First-principles data

| compound | symmetry | system | observed | functional | remark | result |
|---|---|---|---|---|---|---|
| lithium nickel nitride (Li$_{3}$Ni$_{2}$N$_{2}$) | #25 | - | - | DFT-r2SCAN | - | cell volume per atom 12 Å^3/atom |
| intermetallic CaMgSn | #216 | - | CaMgSn (Pnma): volume = 26.68 Å³/atom (diffraction) | DFT-r2SCAN | - | cell volume per atom 28 Å^3/atom |
| titanium nickel arsenide (Ti$_{2}$NiAs) | #160 | - | - | DFT-PBE | - | maximum local magnetic moment 0.49 μ_B; saturation magnetic polarisation J$_{s}$ 0.00 T; unsigned degree of spin polarisation at E$_{F}$ 0.0 %; energy by which FM order is favored over the best competing order -2 meV per magnetic atom |
| intermetallic HfIrAl | #62 | - | - | DFT-PBEsol | - | constant-volume pressure rise per kelvin at 300 K from DFT-PBEsol 3.46 MPa/K |
| manganese chromium nitride (Mn$_{2}$CrN$_{4}$) | #227 | - | - | DFT-r2SCAN | - | theoretical E$_{gap}$ 0.0 eV |
| TaI$_{3}$Br$_{2}$ | #2 | - | - | r2SCAN+rVV10 | - | formation enthalpy -0.7 eV/atom |
| hafnium telluride (HfTe) | #166 | - | - | r2SCAN+rVV10 | - | net magnetic moment μ 0.0 μB/atom |
| barium vanadium molybdenum oxide (Ba$_{2}$VMoO$_{6}$) | #225 | - | - | DFT-r2SCAN | - | maximum local magnetic moment 1.58 μ_B; saturation magnetic polarisation J$_{s}$ 0.00 T; unsigned degree of spin polarisation at E$_{F}$ 0.0 %; energy by which FM order is favored over the best competing order -156.5 meV per magnetic atom |
| cesium indium tin selenide (CsInSn$_{2}$Se$_{6}$) | #1 | - | - | DFT-r2SCAN | - | cell volume per atom 33 Å^3/atom |
| intermetallic Nb$_{2}$VAu | #40 | - | - | DFT-PBE | - | maximum local magnetic moment 0.80 μ_B; saturation magnetic polarisation J$_{s}$ 0.19 T; unsigned degree of spin polarisation at E$_{F}$ 36 %; energy by which FM order is favored over the best competing order 20 meV per magnetic atom |
| rhombohedral BiAlO$_{3}$ | - | - | - | a switching path (energies and Berry phases in r2SCAN) | - | intrinsic coercive electric field E$_{c}$ 6.9 MV/cm |
| rhodium antimonide (RhSb) | #194 | - | - | DFT-PBE | - | theoretical E$_{gap}$ 0.0 eV |
| Na$_{3}$VO$_{2}$(HIO$_{6}$)·5H$_{2}$O | #2 | - | - | r2SCAN+rVV10 | - | net magnetic moment μ 0.0 μB/atom |
| LuCr(BO$_{3}$)$_{2}$ | #148 | - | - | r2SCAN+U | the magnetic order is undecided | net magnetic moment μ 0.3 μB/atom |
| potassium manganese sulfide (K$_{2}$Mn$_{3}$S$_{4}$) | #13 | element: Mn | - | r2SCAN+U (U by linear response) | - | r2SCAN+U band gap (own U, no V) 3.53 eV |
| titanium aluminum boride (Ti$_{2}$AlB$_{2}$) | #187 | - | - | DFT-r2SCAN | - | formation enthalpy -0.8 eV/atom |
| Li$_{2}$ZnBO$_{2}$(BO$_{3}$) | #36 | - | - | DFT-r2SCAN | - | net magnetic moment μ 0.0 μB/atom |
| NaScTeSe | #156 | - | - | DFT-r2SCAN | - | theoretical density 4.38 g/cm^3; energy above the lowest-energy combination of other phases 26 meV per atom; cohesion energy 4.08 eV/atom |
| intermetallic Ca$_{2}$Cu$_{2}$Ga | #71 | - | - | DFT-r2SCAN | - | net magnetic moment μ 0.0 μB/atom |
| Cu$_{3}$ZnAsO$_{8}$ | #166 | - | - | DFT-r2SCAN | - | maximum local magnetic moment 0.98 μ_B; saturation magnetic polarisation J$_{s}$ 0.00 T; unsigned degree of spin polarisation at E$_{F}$ 0.0 %; energy by which FM order is favored over the best competing order -4.2 meV per magnetic atom |
| OsOCl$_{2}$ | #71 | - | - | r2SCAN+rVV10 | - | theoretical minimum direct band gap 0.68 eV |
| manganese cobalt carbide (MnCo$_{3}$C) | #221 | - | - | DFT-PBE | - | maximum local magnetic moment 3.71 μ_B; saturation magnetic polarisation J$_{s}$ 1.39 T; unsigned degree of spin polarisation at E$_{F}$ 15 %; energy by which FM order is favored over the best competing order 47 meV per magnetic atom |
| rubidium sodium indium telluride (RbNaIn$_{2}$Te$_{4}$) | #97 | - | - | r2SCAN+rVV10 | - | net magnetic moment μ 0.0 μB/atom |
| calcium lutetium hafnium oxide (CaLu$_{2}$HfO$_{6}$) | #31 | treated as non-magnetic | - | DFT-r2SCAN | - | formation enthalpy -3.6 eV/atom |
| Li3AlH6 | R-3 | - | - | DFT-r2SCAN | - | r2SCAN electronic dielectric constant 3.47 |
| lithium copper oxide (LiCuO$_{2}$) | #227 | - | - | r2SCAN+rVV10 | - | energy above the lowest-energy combination of other phases 18 meV per atom |
| As$_{2}$O$_{3}$ | #43 | - | As2O3 (cubic, Fd-3m): density = 3.86 g/cm³; As2O3 (arsenolite, Fd-3m): cohesive energy = 4.1007 eV per atom (0 K) | r2SCAN+rVV10 | - | theoretical density 3.93 g/cm^3; energy above the lowest-energy combination of other phases 21 meV per atom; cohesion energy 4.21 eV/atom |
| U$_{5}$N$_{4}$F | #87 | treated as non-magnetic | - | DFT-r2SCAN | - | theoretical density 14.68 g/cm^3; cohesion energy 6.09 eV/atom; density of states at the Fermi energy 3.706 per eV per atom |
| rubidium barium niobium oxide (RbBa$_{2}$Nb$_{3}$O$_{10}$) | #1 | - | - | DFT-HSE06 | - | formation enthalpy -2.8 eV/atom |
| rubidium silver iridium fluoride (Rb$_{2}$AgIrF$_{6}$) | #225 | - | - | DFT-PBEsol | - | theoretical density 5.88 g/cm^3 |
| ScNb2Si2 | I4/mmm | - | - | DFT-r2SCAN | - | net magnetic moment μ 0.0 μB/atom |
| K$_{2}$BaMnV$_{2}$O$_{8}$ | #164 | - | volume = 15.02 Å³/atom (293 K, diffraction) | r2SCAN+U | - | cell volume per atom 15 Å^3/atom |